At the N12 level, Ca2AgInSe4 (I-42m) shows an average volume per atom of 31.0 Å^3/atom. According to HSE06+D3, Sb6Se2Te7 (Cm) has an average volume per atom of 31.1 Å^3/atom. According to PBEsol, InBN2 (I-42d) has an average volume per atom of 9.5 Å^3/atom. At the PBEsol level, CeIr2B2C (I4/mmm) shows an average volume per atom of 12.5 Å^3/atom. Experiment gives it a volume of 12.79 Å³/atom (diffraction). At the r2SCAN level, Co2PtNi2 (R-3m) shows an average volume per atom of 11.9 Å^3/atom. According to r2SCAN, SrHg2In2 (I4/mmm) has an average volume per atom of 27.3 Å^3/atom. According to r2SCAN, ScZrCu4Ga2 (P-6m2) has an average volume per atom of 15.1 Å^3/atom. According to PBEsol+D3(BJ), SrPbAl2O6 (Fm-3m) has an average volume per atom of 10.5 Å^3/atom. At the PBEsol level, Co3IrAl3Ga (Pmmm) shows an average volume per atom of 11.9 Å^3/atom. According to PBEsol+D3(BJ), Ga3Al2P5 (Imm2) has an average volume per atom of 20.1 Å^3/atom. According to PBEsol, Rb4TeSSe4 (Cm) has an average volume per atom of 32.8 Å^3/atom. According to r2SCAN, In3Ga3P2SbAs3 (P1) has an average volume per atom of 25.6 Å^3/atom. At the r2SCAN+rVV10 level, Li3TaNb2Co3Al3 (Imm2) shows an average volume per atom of 12.8 Å^3/atom. According to HSE06, Ga2Ti2O7 (P2_1/c) has an average volume per atom of 12.7 Å^3/atom. According to r2SCAN, CoCuP (P4/nmm) has an average volume per atom of 11.3 Å^3/atom. At the r2SCAN+rVV10 level, Ge8Se5S3 (Cm) shows an average volume per atom of 25.4 Å^3/atom. According to r2SCAN, Cd4S3Se (C2/m) has an average volume per atom of 20.9 Å^3/atom. According to r2SCAN, BaPdZnAl (R3m) has an average volume per atom of 24.9 Å^3/atom. According to SevenNet-l3i5 (machine-learned potential), Mn6Fe6Pt2CoNi (I4mm) has an average volume per atom of 12.0 Å^3/atom. According to rev-vdW-DF2, tin(IV) sulfide (C2/m) has an average volume per atom of 23.0 Å^3/atom. At the MACE-MPA-0 (machine-learned potential) level, Sr2IrNiO6 (I4/m) shows an average volume per atom of 12.7 Å^3/atom. At the rigid-ion Morse (force field) level, monoclinic germanium oxide shows an average volume per atom of 9.4 Å^3/atom. In the lab, GeO2 (P42/mnm) shows a volume of 9.23 Å³/atom (diffraction). According to HSE06, WRuCu2 (P4/mmm) has an average volume per atom of 13.3 Å^3/atom. At the PBEsol level, Cd4ZnSeTe4 (I-4m2) shows an average volume per atom of 31.6 Å^3/atom.